Simulation summary

## (100) In₂GaTe₃ surface in Immm, #71, 6.5 Å thick
PBE results
work function Φ: 4.57 eV

## WN₂ (tungsten dinitride) in P6̄m2, #187, (112̄0) facet, 7.2 Å thick
PBE results
work function Φ: 3.45 eV

## AlSnN2Br in I-4m2, (100) surface, 7.4 Å film
LDA results
work function Φ: 5.56 eV

## (100) Ag₂NiSn surface in Pmn2₁, #31, 4.6 Å thick
r2SCAN results
work function Φ: 4.33 eV

## (001) FeSi-type PtAl surface, 9.8 Å thick
PBE results
work function Φ: 4.50 eV

## ZrSnSe₄, Sb atom occupying a Sn lattice site (Sb_Sn) in a sheet, substitution level 1/6
PBE results
work function Φ: 5.96 eV

## (100) PtNiGeSi surface in Pmn2₁, #31, 5.3 Å thick
PBEsol results
work function Φ: 4.66 eV

## NbC (niobium monocarbide), slab cut parallel to the (001) plane, ≈9 Å thick, Nb → Zr substitution at the outermost Nb sites
PBE results
work function Φ: 3.36 eV

## (112̄0) PtCoO₂ delafossite surface, 4.2 Å thick
PBEsol results
work function Φ: 4.78 eV

## (112̄0) Ag₂GaSn surface in P6̄m2, #187, 9.7 Å thick
PBEsol results
work function Φ: 4.11 eV

## 3R-niobium diselenide, two-dimensional (2D) nanosheet, number of layers: 2
r2SCAN results
work function Φ: 5.71 eV
observed: NbSe2 (P63/mmc): work function = 5.9 eV

## (0001) C40 tantalum disilicide surface, 8.7 Å thick
LDA results
work function Φ: 4.41 eV
observed: TaSi2 (P6222): work function = 4.71 eV (298 K)

## Pt₂GeSi, slab cut parallel to the (010) plane, ~12 Å thick, indexed on the ordered crystal's axes
PBE results
work function Φ: 4.61 eV

## rammelsbergite (nickel diarsenide) in Pnnm, #58, (001) facet, 8.8 Å thick
LDA results
work function Φ: 4.87 eV

## (111) face-centered cubic palladium surface, 13.7 Å thick
r2SCAN results
work function Φ: 5.24 eV
observed: work function = 5.68 eV (single crystal, (111) face, photoelectron threshold yield in ultrahigh vacuum)

## MoPt2-type VPt2 in Immm, (001) surface, 16.8 Å film
PBEsol results
work function Φ: 5.30 eV

## (112̄0) CoPtSi₄ surface in R3̄m, #166, 7.8 Å thick
r2SCAN+rVV10 results
work function Φ: 5.16 eV

## (112̄0) TiBi₂AlO₆ surface in R3̄, #148, 8.3 Å thick
r2SCAN results
work function Φ: 4.18 eV

## (110) Ti₃NbN₄ surface in P4/mmm, #123, 6.5 Å thick
PBEsol results
work function Φ: 2.86 eV

## (010) Zr₄CN₃ surface in C2/m, #12, 8.1 Å thick
r2SCAN results
work function Φ: 2.66 eV

## (001) NiCu₄ surface in C2/m, #12, 5.4 Å thick
r2SCAN+rVV10 results
work function Φ: 4.53 eV

## L10 AuCu in P4/mmm, (110) surface, 8.0 Å film
PBEsol results
work function Φ: 5.04 eV

## Sb₄S₃Te₃, Br atom occupying a Te lattice site (Br_Te) (site 1 of 3) in a sheet, substitution level 1/6
PBEsol results
remark: doubtful
work function Φ: 4.89 eV

## CuZn, slab cut parallel to the (110) plane, ≈8 Å thick, Cu → Ni substitution at the outermost Cu sites
PBEsol results
work function Φ: 4.77 eV